{"compound": "tetragonal BaHfSe₃", "space_group": "I4/mcm, #140", "method": "PET-MAD-S 1.6 (machine-learned potential)", "V/N [Å^3/atom]": 27.9}
{"compound": "rhombohedral Nb₇Ni", "space_group": "R-3m, #166", "system": "+1% uniaxial strain along [11-20]", "method": "DFT (r2SCAN)", "density of states within about 0.4 eV of the Fermi energy [states/eV per atom]": 0.940, "energy relative to the unstrained structure [meV/atom]": 0.669, "stress along the uniaxial loading direction (positive for tension) [GPa]": 1.323}
{"compound": "Hf2CrAg", "space_group": "P4/mmm", "method": "AM05", "remark": "doubtful: it includes the strain energy of another functional's geometry", "formation energy per atom [eV per atom]": 0.01}
{"compound": "triclinic K₂Sb₂SSe₃", "space_group": "P1, #1", "system": "at 4 GPa", "method": "DFT (r2SCAN)", "remark": "doubtful", "electron band mass [m_e]": 0.30}
{"compound": "orthorhombic Y₈AsPS₄", "space_group": "Amm2, #38", "method": "MACE-MPA-0 (machine-learned potential)", "V/N [Å^3/atom]": 23.4}
{"compound": "ScAgS2", "space_group": "P3m1", "method": "MACE-MPA-0 (machine-learned potential)", "Hill-averaged shear modulus G_H [GPa]": 20.96, "Hill Young's modulus E_H [GPa]": 57.05, "C11 [GPa]": 102.7, "C12 [GPa]": 42.75, "C13 [GPa]": 54.04, "C33 [GPa]": 110.9}
{"compound": "cubic Ba₂CoNbO₆", "space_group": "Fm-3m, #225", "method": "DFT (PBEsol)", "formation energy per atom [eV per atom]": -2.56}
{"compound": "Be2Zn2STe3", "space_group": "Pmm2", "system": "at 1.5 GPa", "method": "B1WC", "computed E_g [eV]": 2.36}
{"compound": "Al4S4TeSe", "space_group": "Cm", "method": "HSE06+D3", "V/N [Å^3/atom]": 23.0}
{"compound": "cubic Ag", "space_group": "Fm-3m, #225", "system": "+0.75% biaxial strain in the (111) plane", "method": "PBEsol+D3(BJ)", "remark": "doubtful: the k-mesh, or the interpolation on it, may be too coarse", "V/N [Å^3/atom]": 16.1, "experimental value": "unstrained Ag (Fm-3m): volume 16.87 Å³/atom (diffraction)"}
{"compound": "tetragonal Cu₉AuSn₂", "space_group": "P4/mmm, #123", "method": "DFT (r2SCAN)", "remark": "without LO-TO splitting", "maximum zone-center phonon frequency (no LO-TO splitting) [cm⁻¹]": 208}
{"compound": "monoclinic C₆H₆S₆", "space_group": "P2₁/c, #14", "system": "+2.4% uniaxial strain along [010]", "method": "rVV10", "electron band mass [m_e]": 1.54}
{"compound": "Fe2Co3PtNi2", "space_group": "Pmm2", "method": "MACE-MPA-0 (machine-learned potential)", "remark": "without LO-TO splitting", "maximum zone-center phonon frequency (no LO-TO splitting) [cm⁻¹]": 243}
{"compound": "triclinic VN₄", "space_group": "P-1, #2", "method": "DFT (r2SCAN)", "remark": "not the ground state", "computed E_g [eV]": 0.00}
{"compound": "cubic ReNi₇", "space_group": "Fm-3m, #225", "method": "AM05", "net spin moment [μB per atom]": 0.14}
{"compound": "orthorhombic TiMo₂TaSi₄", "space_group": "Pmm2, #25", "method": "SevenNet-0 (machine-learned potential)", "lowest zone-center optical phonon frequency (negative if imaginary) [cm⁻¹]": 62.66}
{"compound": "tetragonal FeCu₁₂In₃", "space_group": "P4/mmm, #123", "method": "DFT (PBEsol)", "unit cell dimension a [angstrom]": 3.790, "unit cell dimension c [angstrom]": 14.56, "density ρ [g/cm3]": 9.233, "⟨d_NN⟩ [angstrom]": 2.592, "shortest Fe–neighbor distance in the first coordination shell [angstrom]": 2.486, "longest Fe–neighbour distance in the first coordination sphere [angstrom]": 2.680}
{"compound": "BiInO3", "space_group": "Pna21", "method": "DFT (PBEsol)", "electron band mass [m_e]": 0.91}
{"compound": "hexagonal Rb₂UF₆", "space_group": "P-62m, #189", "method": "DFT (PBEsol)", "lowest zone-center optical phonon frequency (negative if imaginary) [cm⁻¹]": 49.28}
{"compound": "rhombohedral PbZnSSe", "space_group": "R3m, #160", "system": "on the lattice of HgZnSSe", "method": "DFT (PBEsol)", "hole conductivity effective mass (directional harmonic mean) [m_e]": 0.921}
{"compound": "TaTiCo6", "space_group": "Pmm2", "system": "-1% biaxial strain in the (001) plane", "method": "PET-OMat-S (machine-learned potential)", "energy relative to the unstrained structure [meV/atom]": 2.440, "mean biaxial stress (tension positive) [GPa]": -3.429}
{"compound": "Mg4ZrAg5", "space_group": "P4/mmm", "method": "WC", "density of states within about 0.2 eV of the Fermi energy [states/eV per atom]": 0.483}
{"compound": "hexagonal CrSe", "space_group": "P6₃/mmc, #194", "method": "DFT (PBEsol)", "unit cell dimension a [angstrom]": 3.680, "unit cell dimension c [angstrom]": 5.819, "density ρ [g/cm3]": 6.374, "⟨d_NN⟩ [angstrom]": 2.575, "experimental value": "a = 3.67, c = 6.01 Å (B8), density 6.1 g/cm³ (hexagonal, 298 K)"}
{"compound": "trigonal TaNbInSi", "space_group": "P-3m1, #164", "method": "DFT (LDA)", "density of states within about 0.2 eV of the Fermi energy [states/eV per atom]": 0.591}
{"compound": "Cu4CdAl", "space_group": "C2/m", "method": "PET-OMAD-S (machine-learned potential)", "V/N [Å^3/atom]": 13.2}
{"compound": "monoclinic TiTa₂NiSi₄", "space_group": "Pm, #6", "method": "GAM", "density of states within about 0.2 eV of the Fermi energy [states/eV per atom]": 0.376}
{"compound": "tetragonal Mg₃BN₃", "space_group": "P4/mmm, #123", "method": "PET-OMat-S (machine-learned potential)", "V/N [Å^3/atom]": 10.9, "experimental value": "Mg3BN3 (P63/mmc): volume 12.46 Å³/atom (diffraction)"}
{"compound": "orthorhombic MoCl₄", "space_group": "Cmmm, #65", "method": "rev-vdW-DF2", "density ρ [g/cm3]": 3.442, "⟨d_NN⟩ [angstrom]": 2.348, "unit cell dimension a [angstrom]": 8.016, "lattice parameter b [angstrom]": 8.757, "unit cell dimension c [angstrom]": 3.268, "average of the 6 shortest interatomic distances from the Mo site [angstrom]": 2.386, "experimental value": "MoCl4 (α, P-31c): density 3.192 g/cm³"}
{"compound": "tetragonal MgPd₅Al₄", "space_group": "P4/mmm, #123", "method": "DFT (PBEsol)", "density of states within about 0.2 eV of the Fermi energy [states/eV per atom]": 0.340, "Hill-averaged shear modulus G_H [GPa]": 47.25, "Hill Young's modulus E_H [GPa]": 127.9, "C11 [GPa]": 180.2, "C12 [GPa]": 128.1, "C13 [GPa]": 131.9}
{"compound": "orthorhombic Zr₂N₂Te", "space_group": "Immm, #71", "method": "SOGGA11", "remark": "without LO-TO splitting", "maximum zone-center phonon frequency (no LO-TO splitting) [cm⁻¹]": 628}
{"compound": "monoclinic Ag₂Cd₂InGa", "space_group": "Pm, #6", "system": "+3.6% biaxial strain in the (001) plane", "method": "hybrid DFT (HSE06)", "remark": "doubtful: it relaxed to a cell whose proportions differ from the given one's by over 8%", "computed E_g [eV]": 0.00}
{"compound": "In3Ga4Sb3As4", "space_group": "R3m", "system": "at 6 GPa", "method": "DFT (r2SCAN)", "unit cell dimension a [angstrom]": 4.156, "unit cell dimension c [angstrom]": 71.70, "density ρ [g/cm3]": 5.984, "⟨d_NN⟩ [angstrom]": 2.500, "shortest In–neighbor distance in the first coordination shell [angstrom]": 2.556, "longest In–neighbour distance in the first coordination sphere [angstrom]": 2.751}